Calculated properties

Q: What does DFT-r2SCAN give for orthorhombic Cu4NiCo5La2 (space group Cmmm, no. 65)?
A: The Co–neighbour distance averaged over the 8 closest atoms is 2.514 Å.

Q: What does GFN1-xTB (tight binding) give for orthorhombic Al4P2AsSb (space group Pmm2, no. 25)?
A: The lowest zone-center optical phonon frequency (negative if imaginary) is 37.92 1/cm.

In experiments on WN2 (R-3m), the volume is 13.18 Å³/atom (diffraction).
Q: What does MACE-MPA-0 (machine-learned potential) give for hexagonal WN2 (tungsten dinitride) (space group P6_422, no. 181)?
A: The volume per atom is 21.3 Å³ per atom.

Q: What does DFT-r2SCAN give for tetragonal Ag5NaPo2F2 (space group I4/mmm, no. 139)?
A: The density of electronic states g(E) within roughly 0.4 eV on either side of the Fermi level is 0.119 states/eV per atom.

Q: What does r²SCAN+D3(BJ) give for orthorhombic SnBa2S4 (space group Ama2, no. 40)?
A: The ΔHf is -1.77 eV/atom.

Task: estimate the DFT (LDA) result for monoclinic HgBa2O2Cl2 (space group C2/m, no. 12).
Answer: Debye temperature from elastic constants 205.1 K

Task: estimate the DFT-HSE06 result for tetragonal SnZn2SiP4 (space group I-4, no. 82).
Answer: calculated electronic band gap 1.96 eV

Task: estimate the DFT-HSE06 result for tetragonal Ag2SrP2 (space group I4/mmm, no. 139) (at the lattice parameters of SrPd2P2).
Answer: calculated electronic band gap 0.00 eV

Task: estimate the HSE06+D3(BJ) result for orthorhombic Y2OS2 (space group Cmc2_1, no. 36).
Answer: calculated electronic band gap 3.16 eV

Task: estimate the EAM (force field) result for monoclinic CuMo3 (space group P2/m, no. 10).
Answer: Voigt–Reuss–Hill shear modulus 92.21 GPa, Hill Young's modulus EH 235.5 GPa, Poisson's ratio νH in the Hill approximation 0.277, polycrystalline P-wave velocity 5.588 km/s, transverse sound velocity vt of the polycrystalline aggregate 3.104 km/s and Debye temperature from elastic constants 415.1 K

Experimentally, FeNbO4 (monoclinic, P2/c) has a highest zone-centre phonon of 818 cm⁻¹ (Ag, highest Raman-active mode, Raman spectroscopy).
Q: What does DFT-PBEsol give for FeNbO4 (space group Cmmm) (remark: not the ground state; without LO-TO splitting)?
A: The highest optical phonon frequency at Γ is 731 1/cm.

Task: estimate the DFT-PBEsol result for ScMn5 (space group F-43m) (remark: not the ground state).
Answer: ΔHf 0.01 eV/atom

Task: estimate the DFT-PBEsol result for LaZnSi (space group P63/mmc).
Answer: bulk resistivity at room temperature 49.7 μΩ cm

As measured, CdAg2GeS4 (orthorhombic, Pna2_1, Pna21) has a band gap of 2.32 eV.
Q: What does DFT-HSE06 give for tetragonal CdAg2GeS4 (space group I-42m, no. 121)?
A: The calculated smallest direct gap is 1.712 eV.

Task: estimate the LAK result for orthorhombic AlB2N3 (space group Imm2, no. 44) (uniaxial strain ε = -0.5% along [010]).
Answer: calculated electronic band gap 4.18 eV

Q: What does r²SCAN+rVV10 give for trigonal HfTaS3Se (space group P3m1, no. 156) (at the lattice parameters of VHfS3Se)?
A: The lowest zone-center optical phonon frequency (negative if imaginary) is 28.30 1/cm.

Q: What does DFT-r2SCAN give for W7Ru (space group C2/m)?
A: The mean distance between the ruthenium site and the 14 closest atoms is 2.909 Å.

Task: estimate the optB88-vdW result for cubic Pd2HfMg (space group Fm-3m, no. 225) (remark: without LO-TO splitting).
Answer: highest optical phonon frequency at Γ 266 1/cm

Q: What does DFT-PBEsol give for hexagonal Be2Li2PAs (space group P-6m2, no. 187)?
A: The elastic constant C13 is 14.42 GPa, the elastic constant C33 is 47.84 GPa, the elastic constant C44 is 23.76 GPa, the Poisson's ratio νH in the Hill approximation is 0.194, the polycrystalline P-wave velocity is 6.460 km/s and the transverse sound velocity vt of the polycrystalline aggregate is 3.980 km/s.

Task: estimate the BEEF-vdW result for hexagonal GaRuY (space group P-6m2, no. 187).
Answer: volume per atom 19.8 Å³ per atom

Q: What does r²SCAN+D3(BJ)-ATM give for rhombohedral Sc2MgSiO6 (space group R3, no. 146)?
A: The calculated smallest direct gap is 5.188 eV.

Task: estimate the DFT-r2SCAN result for monoclinic SrH2PbO2BrCl (space group Cm, no. 8).
Answer: calculated electronic band gap 3.80 eV

Q: What does DFT-HSE06 give for tetragonal Sr4Sb2O (space group I4mm, no. 107) (biaxial ε∥ = -1.2%, (001) plane)?
A: The calculated smallest direct gap is 1.684 eV.

Task: estimate the DFT-HSE06 result for rhombohedral ZnNa4As2 (space group R-3m, no. 166) (biaxial ε∥ = -0.8%, (0001) plane).
Answer: calculated smallest direct gap 1.336 eV, E_strained − E_unstrained 0.598 meV/atom and average in-plane normal stress (+ tensile, − compressive) -0.446 GPa

Q: What does PET-MAD-S 1.6 (machine-learned potential) give for tetragonal V2LuYSe8 (space group I-4, no. 82) (biaxial ε∥ = +1.5%, (001) plane) (remark: without LO-TO splitting)?
A: The highest optical phonon frequency at Γ is 335 1/cm.

Q: What does PBEsol+DMFT give for MnCr2Se4 (space group P-1)?
A: The largest screened d-shell local moment in the paramagnetic phase is 4.547 μ_B and the maximum instantaneous local moment of a d shell is 4.601 μ_B.

Task: estimate the DFT-r2SCAN result for Sr2ScTaO6 (space group P4/mmm).
Answer: lowest zone-center optical phonon frequency (negative if imaginary) -136.0 1/cm

Q: What does MACE-MPA-0 (machine-learned potential) give for tetragonal GaPd6Nb (space group P4/mmm, no. 123)?
A: The elastic constant C44 is 101.2 GPa, the Poisson's ratio νH in the Hill approximation is 0.306, the polycrystalline P-wave velocity is 5.144 km/s, the transverse sound velocity vt of the polycrystalline aggregate is 2.719 km/s and the Debye temperature from elastic constants is 363.3 K.

Task: estimate the DFT-PBEsol result for MgLaPt2Al2 (space group P-3m1).
Answer: bulk resistivity at room temperature 32.7 μΩ cm

Q: What does SG4 give for C49 HfSi2 (space group Cmcm)?
A: The density of electronic states g(E) within roughly 0.2 eV on either side of the Fermi level is 0.239 states/eV per atom.

Task: estimate the PET-OMat-S (machine-learned potential) result for cubic InIrZrMg (space group F-43m, no. 216) (+3% biaxial (001) strain at constant perpendicular cell length) (remark: without LO-TO splitting).
Answer: highest optical phonon frequency at Γ 258 1/cm

Task: estimate the DFT-HSE06 result for monoclinic Ga6SbAs5 (space group Cm, no. 8) (remark: doubtful).
Answer: effective mass of electrons 0.18 m₀